21R-silicon carbide by GGA-PBEsol => static permittivity 10.6; vs expt.: SiC (phase not stated): static permittivity 9.7 (substrate material)
GeS2 (space group Pnnm) by r²SCAN (remark: without LO-TO splitting) => top optical phonon 468 cm-1
Zn3InAlSeS5 (space group R3) by r²SCAN => highest zone-centre vibration of the computed cell 438.4 cm⁻¹, energy of mixing from Zn3InAlSe6 and Zn3InAlS6 in the R3 structure 1.499 meV/atom
ordered Hf0.75Ti0.25P (space group P3m1), P = 2.5 GPa by GGA-PBEsol => lowest optical phonon at the zone centre (negative if imaginary) 92.80 cm⁻¹
YCu2Al3 (space group P6/mmm) by LDA (remark: without LO-TO splitting) => top optical phonon 499 cm-1
Sr2NbO4 (space group I4/mmm), [110] axis strained uniaxially by +1% by r²SCAN => lattice constant a 4.022 Å, lattice constant c 12.66 Å, density 5.386 g/cm³, mean distance to the nearest neighbour 2.143 Å, shortest distance from Sr to its first shell of neighbours 2.417 Å, longest distance from Sr to its first shell of neighbours 2.417 Å
Sr5Te2S2Se (space group C2/m) by LDA (remark: doubtful: it includes the strain energy of another functional's geometry) => energy of formation -2.02 eV/atom
GaGe2Sb (space group I-42d), at 1.5 GPa by PBEsol+D3(BJ) => density of states within about 0.2 eV of the Fermi level 0.031 states/eV per atom
rhombohedral BiAlO3 (space group R3c) by r²SCAN => energy of formation -2.26 eV/atom
Na4BaAs2 (space group R-3m) by vdW-DF-cx (remark: without LO-TO splitting) => top optical phonon 230 cm-1
Ge5Sb3 (space group Pm-3m) by HSEsol => bulk modulus 75 GPa
K2EuCdBiSb (space group I212121) by SevenNet-l3i5 (machine-learned potential) => energy of formation -0.61 eV/atom
Zr2Se (space group P63/mmc) by LDA => density of states within about 0.2 eV of the Fermi level 0.517 states/eV per atom
gallium(II) sulfide (space group P63/mmc), optimized from the NiAs prototype by rev-vdW-DF2 => density of states within about 0.2 eV of the Fermi level 0.293 states/eV per atom, mean Fermi velocity 8.074 10⁵ m/s, energy relative to the R-3m structure 255.7 meV/atom
KAuCl2 (space group C2/m) by MS-B86bl => calculated band gap 4.06 eV
Ba2AgN (space group R3m) by r²SCAN => calculated smallest direct gap 0.920 eV
LaFeGa5 (space group P4/mmm) by MACE-MPA-0 (machine-learned potential) (remark: not the ground state) => energy of formation -0.37 eV/atom
Ag3AsS4 (space group Pmn21) by r²SCAN => volume 22.6 Å³/atom; vs expt.: volume 22.33 Å³/atom (diffraction)
FeCo2Pd (space group P4mm) by r²SCAN (remark: doubtful: it relaxed to a cell whose proportions differ from the given one's by over 8%) => lowest optical phonon at the zone centre (negative if imaginary) 113.3 cm⁻¹
K2NaBi (space group F-43m) by LDA => volume 31.8 Å³/atom
Ta2NbCN2 (space group Pm) by r2SCAN+SOC => volume 11.7 Å³/atom
ZrCr5Ga2 (space group P-4m2) by GGA-PBEsol => energy of formation 0.03 eV/atom
KAgF6 (space group R-3m), P = 3 GPa by r²SCAN => static permittivity 4.7
BaPdNiGa (space group R3m) by r²SCAN => energy of formation -0.49 eV/atom
V5Ni (space group Cmmm) by r²SCAN => calculated band gap 0.00 eV
Ag8Al (space group I4/mmm), biaxially strained by +3% in the (110) plane by r²SCAN => strain normal to the (110) plane -4.720 %
CsBa2O6At (space group R-3) by PET-MAD-S 1.6 (machine-learned potential) (remark: without LO-TO splitting) => top optical phonon 618 cm-1
Bi2O2ClBr (space group P4mm) by SOGGA => energy of formation -1.31 eV/atom
Ta2MoCu6Al3 (space group Cmmm) by r2SCAN+rVV10 => density of states within about 0.4 eV of the Fermi level 0.387 states/eV per atom, energy of mixing from TaCu2Al and MoCu2Al in the P4/mmm structure -21.29 meV/atom
Sr3N2 (space group P-3m1) by EV93 => density of states within about 0.2 eV of the Fermi level 1.097 states/eV per atom
TiOsCoGa (space group F-43m) by LDA => density of states within about 0.2 eV of the Fermi level 0.249 states/eV per atom, mean Fermi velocity 2.282 10⁵ m/s
ZrVW2N2 (space group Amm2) by GGA-PBEsol => lowest optical phonon at the zone centre (negative if imaginary) -58.84 cm⁻¹